Simulation summary

- tetragonal Pr2NiO4 (I4/mmm, No. 139): r²SCAN+U mean atomic volume 13.2 Å³/atom [experiment: Pr2NiO4 (Cmce): volume 13.16 Å³/atom (diffraction)]
- Ni2Ru (Immm): GGA-PBE magnetic moment 0.31 Bohr magnetons per atom
- TiTe3 (Cmcm, No. 63): rev-vdW-DF2 magnetic moment 0.00 Bohr magnetons per atom
- AgPbBr3 (R-3, No. 148): r²SCAN+rVV10 density 5.91 g/cc, cohesive energy 2.91 eV/atom
- B20 CoGe (P213): r²SCAN density 9.05 g/cc, decomposition energy ΔE_d (compound minus competing phases) 84 meV per atom, cohesive energy 4.32 eV/atom, electronic DOS g(E_F) 0.25 per eV per atom [experiment: CoGe (Ni3Sn4 type, C2/m): density 8.24 g/cm³ (pycnometric)]
- AlB2-type MnB2 (P6/mmm, No. 191): r²SCAN density 5.38 g/cc, decomposition energy ΔE_d (compound minus competing phases) 3 meV per atom, cohesive energy 5.54 eV/atom, electronic DOS g(E_F) 0.08 per eV per atom [experiment: density 5.3 g/cm³]
- MnFe2ZrTe2 (P-4m2, No. 115): GGA-PBE mean atomic volume 17.9 Å³/atom
- K3Ag3As2 (R-3m, No. 166): r²SCAN mean atomic volume 27.6 Å³/atom [experiment: volume 27.64 Å³/atom (diffraction)]
- Sr2FeN2 (C2/m, No. 12): r²SCAN ΔH_f -0.74 eV/atom
- NbMnRu2 (Fm-3m, No. 225): GGA-PBE mean atomic volume 14.8 Å³/atom
- Mn2CrF6 (P21): r²SCAN+rVV10 theoretical lowest direct bandgap 1.48 eV
- TaN (P-62m): r²SCAN rigidity modulus 199.2 GPa, elastic modulus (E) 497 GPa [experiment: Young's modulus 575.65 GPa (ε, 293 K)]
- Mn2Cr5O12 (Cc, No. 9): HSE HSE06 band gap 1.09 eV
- ClF5 (Pnma, No. 62), spin-unpolarized: r²SCAN mean atomic volume 14.4 Å³/atom
- CsPdBr3 (P63/mmc): r²SCAN+rVV10 theoretical band gap 0.90 eV
- AuCl (P21/m, No. 11): HSE theoretical band gap 3.01 eV